Calculated properties

At the r2SCAN meta-GGA level, Ba2ZrNbO6 in P4/mmm (on the lattice of Sr2ZrNbO6) shows a mean nearest-neighbour distance of 2.197 Å and a ⟨d⟩ from the Ba site to its 12 NNs of 2.896 Å.
According to DFT (PBE), NiAuSn₈ in C222, No. 21 (+1.5% [001] uniaxial strain) has a lattice constant a of 6.501 Å, a b-axis length of 11.61 Å, a lattice constant c of 6.656 Å, a crystallographic density D_x of 7.971 g/cm^3, a mean nearest-neighbour distance of 2.764 Å and a minimum first-shell distance around Au of 2.923 Å.
At the DFT (PBEsol) level, YSc₂Al₂N₅ in R3m, No. 160 shows a volume per atom of 10.6 Å³ per atom.
At the DFT (PBEsol) level, TaW in P4/mmm, No. 123 shows a near-Fermi-level density of states (DOS, window half-width ≈ 0.2 eV) of 0.712 states/eV per atom and an average band velocity magnitude at E_F of 6.663 10⁵ m/s.
At the DFT (PBE) level, MnPtPdNi in Pmmm shows a magnetic moment per atom of 1.19 μB per atom.
In the lab, SiO2 (P42/mnm) shows a shear modulus of 220 GPa (ultrasonic sound velocities), a Young's modulus of 536.2 GPa (stishovite), a C11 of 453 GPa (stishovite (rutile structure), 298 K), a C12 of 211 GPa (stishovite (rutile structure), 298 K) and a C13 of 203 GPa (stishovite (rutile structure), 298 K). According to DFT (PBEsol), stishovite (SiO2) in P42/mnm has a G_VRH of 205.7 GPa, a modulus of elasticity (Hill average) of 500.1 GPa, a C11 of 416.4 GPa, a C12 of 202.2 GPa and a C13 of 187.9 GPa.
According to DFT (PBE), Sr2AgO6I in Fm-3m (remark: doubtful) has an aggregate compressional wave velocity V_P of 4.419 km s⁻¹, an aggregate shear-wave velocity V_S of 1.502 km s⁻¹ and a Debye temperature from elastic constants of 206.2 K.
According to PBEsol+D3+SOC, SbSe₃ in P4/mmm, No. 123 (+1.8% shear deformation between [001] and [100]) has a calculated energy band gap of 0.00 eV.
According to SCAN, Ni₄SiGe₃ in Pm, No. 6 (biaxial ε_∥ = -1.6%, (100) plane) has a calculated energy band gap of 0.00 eV.
According to DFT (PBE), GaInO₃ in P6₃/mmc, No. 194 has a wavenumber of the lowest-lying optical phonon at the Brillouin zone centre (negative if imaginary) of 80.99 1/cm.
At the DFT (PBE) level, an atomically thin sheet of NbWSe₄ shows a formation energy from the elements of -0.66 eV/atom.
Experimentally, unstrained MnSnO3 (R-3) has a volume of 12.02 Å³/atom (diffraction). According to DFT (PBEsol), LiNbO3-type MnSnO₃ (biaxial ε_∥ = +1%, (0001) plane) has a volume per atom of 11.8 Å³ per atom.
At the DFT (PBE) level, In3Ga3N4As2 in P3m1 shows a near-Fermi-level density of states (DOS, window half-width ≈ 0.4 eV) of 0.158 states/eV per atom.
At the DFT (PBEsol) level, Hf3SnO8 in P-4m2 shows a calculated smallest direct gap of 2.621 eV.
At the r2SCAN meta-GGA level, CdSnSeTe in R3m shows a near-Fermi-level density of states (DOS, window half-width ≈ 0.2 eV) of 0.088 states/eV per atom.
According to PET-MAD-S 1.6+D3(BJ) (machine-learned potential), MgSnO2 in Pm (at 7.5 GPa) has a volume per atom of 13.8 Å³ per atom.
At the DFT (PBE) level, LaBiAl₂O₆ in Fm3̄m, No. 225 (remark: doubtful) shows a harmonic average of the effective mass of holes over crystal directions of 1.071 mₑ.
At the HSE06@PBE level, InAlO₃ in R3c, No. 161 (+1.5% [11̄00] uniaxial strain) shows a calculated energy band gap of 3.96 eV.
In experiments on unstrained BN (phase not stated), the electronic permittivity is 4.5. At the DFT (PBEsol) level, wurtzite BN (+3% [112̄0] uniaxial strain) shows a wavenumber of the lowest-lying optical phonon at the Brillouin zone centre (negative if imaginary) of 464.6 1/cm and an orientationally averaged electronic relative permittivity ε_r,∞ of 4.668.
At the RPBE+D3 level, MgCdZn2S4 in Pm shows a formation energy from the elements of -0.93 eV/atom.
At the MACE-MPA-0 (machine-learned potential) level, CrTiCN in Cm, No. 8 shows a formation energy from the elements of -0.78 eV/atom.
According to MACE-MPA-0+D3(BJ) (machine-learned potential), InNa₂AgO₂ in I4mm, No. 107 has a G_VRH of 8.39 GPa, a modulus of elasticity (Hill average) of 23.57 GPa, a C11 of 82.57 GPa, a C12 of 11.85 GPa, a C13 of 29.33 GPa and a C33 of 65.48 GPa.
At the PET-OMat-S (machine-learned potential) level, W₆Cr₇ in R3̄m, No. 166 (biaxial ε_∥ = +0.75%, (0001) plane) shows a ΔE vs. the undeformed cell of 1.761 meV atom⁻¹ and an average in-plane stress (tensile positive) of 2.700 GPa.
As measured, HfSiO4 (phase not stated) has an electronic permittivity of 3.8. At the DFT (PBEsol) level, HfSiO4 in F-43m shows an orientationally averaged electronic relative permittivity ε_r,∞ of 2.235, a static refractive index n(0) averaged over directions of 1.495 and a double refraction (n_e − n_o) of 0.000.
According to HSE06@PBE, Ba₂HfO₄ in I4/mmm, No. 139 (at a pressure of 4 GPa) has a calculated energy band gap of 4.96 eV.
At the DFT-LDA level, CoNiGeSi in Pm, No. 6 (remark: doubtful: it includes the strain energy of another functional's geometry) shows a formation energy from the elements of -0.49 eV/atom.
At the WC level, AuTe₂I in Pmma, No. 51 (remark: doubtful) shows a near-Fermi-level density of states (DOS, window half-width ≈ 0.2 eV) of 0.149 states/eV per atom.
At the MACE-MPA-0 (machine-learned potential) level, Rb4ZrSe4 in P-43m shows a volume per atom of 37.9 Å³ per atom.
At the PBE0@PBE level, Pb3CdSe4 in C2/m shows a calculated energy band gap of 1.78 eV.
At the DFT (PBE) level, Sr₄As₂O in I4/mmm, No. 139 shows a calculated energy band gap of 1.19 eV.
According to HSE06 hybrid DFT, In₅P₄As in I4̄, No. 82 has a calculated energy band gap of 1.25 eV.
At the rev-vdW-DF2 level, InBr in Cmcm, No. 63 (+1% [100] uniaxial strain) shows a ΔE vs. the undeformed cell of 0.113 meV atom⁻¹ and a uniaxial tensile stress (negative in compression) of 0.135 GPa.